| compound | space group | case | method | remark | result | lab value |
|---|---|---|---|---|---|---|
| germanium(IV) sulfide | P4_2/nmc | - | HSE06+D3 | - | calculated band gap 2.4 eV | GeS2 (phase not stated): band gap 3.4 eV |
| potassium tetratitanate | C2/m | at a pressure of 12 GPa | DFT (r2SCAN) | - | calculated smallest direct gap 3.683 eV | K2Ti4O9 (C2/m) at ambient pressure: band gap 3.54 eV (optical absorption edge) |
| Zr3CP | Cmcm | - | PET-OMAD-S (machine-learned potential) | without LO-TO splitting | highest zone-center phonon frequency 601 cm-1 | - |
| AlGa3N4 | Amm2 | - | DFT (r2SCAN) | - | hole mass (harmonic mean over directions) 0.687 m_e | - |